- monoclinic BaPO3 [P21/c]: HSE06@PBE calculated lowest direct band-gap energy E_dir 6.634 eV
- monoclinic W2Mo2S7Se [Pm], (001)-plane biaxial strain: -2.4%: GFN1-xTB (tight binding) (remark: doubtful: it relaxed to a cell whose proportions differ from the given one's by over 8%) directionally averaged hole effective mass (harmonic mean) 0.963 m_0, strain energy 13.60 meV atom⁻¹, mean biaxial stress (tension positive) -5.402 GPa
- hexagonal CuO [P63/mmc]: LDA (remark: doubtful) average DOS within approximately ±0.4 eV of the Fermi level 0.903 states/eV per atom
- hexagonal MoP: PET-OMat-S (machine-learned potential) Hill shear modulus 142.0 GPa, E_Hill 347.2 GPa, elastic stiffness constant C11 325.4 GPa, elastic stiffness constant C12 95.31 GPa, elastic stiffness constant C13 146.4 GPa, elastic stiffness constant C33 520.4 GPa
- rhombohedral ordered W0.8Mo0.2 [R-3m], (0001)-plane biaxial strain: +2%: PBE average DOS within approximately ±0.2 eV of the Fermi level 0.465 states/eV per atom
- trigonal CaZn2P2 [P-3m1], (0001)-plane biaxial strain: +2%: LDA mean atomic volume 18.5 Å3/atom [measured: unstrained CaZn2P2 (P-3m1): volume 19.31 Å³/atom (diffraction)]
- rhombohedral ordered In1.5Al0.5O3 [R3], +1.6% biaxial strain parallel to (0001), zero out-of-plane strain: SevenNet-l3i5 (machine-learned potential) strain energy 8.025 meV atom⁻¹, mean biaxial stress (tension positive) 6.483 GPa
- tetragonal ScNbO4 [P-4m2]: MACE-MPA-0 (machine-learned potential) mean atomic volume 10.9 Å3/atom